Calculated properties

compound; symmetry; case; functional; remark; result; measured
Mn2HfCrO6; Pmm2; -; DFT-r2SCAN; -; largest local spin magnetic moment μ_spin 4.530 μ_B; -
TaRuCoTi; P4mm; -; DFT-PBE; doubtful; "largest local spin magnetic moment μ_spin 1.299 μ_B; Drude ħω_p (c-axis component) 3.909 eV; ρ0λ along c 13.28 10⁻¹⁶ Ω m²"; -
perovskite rubidium manganese fluoride; Pm-3m; -; DFT-PBEsol; -; largest local spin magnetic moment μ_spin 4.109 μ_B; -
Li4MnCo3O8; R-3m; -; DFT-PBE; -; largest local spin magnetic moment μ_spin 1.975 μ_B; -
strontium manganite; P63/mmc; in the unit cell of BaMnO3; DFT-PBE; -; largest local spin magnetic moment μ_spin 2.477 μ_B; unstrained SrMnO3 (cubic, Pm-3m): ordered moment 2.6 μB (for Mn, 77 K)
Mn3WO6; P-1; -; DFT-r2SCAN; -; largest local spin magnetic moment μ_spin 4.510 μ_B; Mn3WO6 (Ni3TeO6-type, R3): ordered moment 4.4 μB (for Mn, 5 K, neutron powder diffraction)
Ba2Mn3As2O2; I4/mmm; in the unit cell of Ba2Zn3As2O2; DFT-PBEsol; -; largest local spin magnetic moment μ_spin 3.490 μ_B; -
CdCr2P2O10; Fddd; -; PBE+U; -; largest local spin magnetic moment μ_spin 2.550 μ_B; -
Cu2CoSiS4; I-42m; at 2.5 gigapascals; DFT-HSE06; -; largest local spin magnetic moment μ_spin 2.416 μ_B; -
La4NiCo2O10; I4/mmm; -; PBE+U; -; largest local spin magnetic moment μ_spin 1.640 μ_B; -
Cd2MnTe3; Cm; +2% uniaxial strain along [010]; DFT-PBEsol; -; "largest local spin magnetic moment μ_spin 4.022 μ_B; strain energy 1.506 meV/atom; axial stress under uniaxial loading (tensile positive) 0.782 GPa"; -
Rb3CrV2O8; P-3m1; -; DFT-r2SCAN; -; largest local spin magnetic moment μ_spin 2.800 μ_B; -